How well do first-principles methods describe C8H8Br2O6 (P21/c)?

Volume
- expt.: 11.64 Å³/atom (293 K, diffraction)
- calculated, r2SCAN+rVV10: 10.83 Å³/atom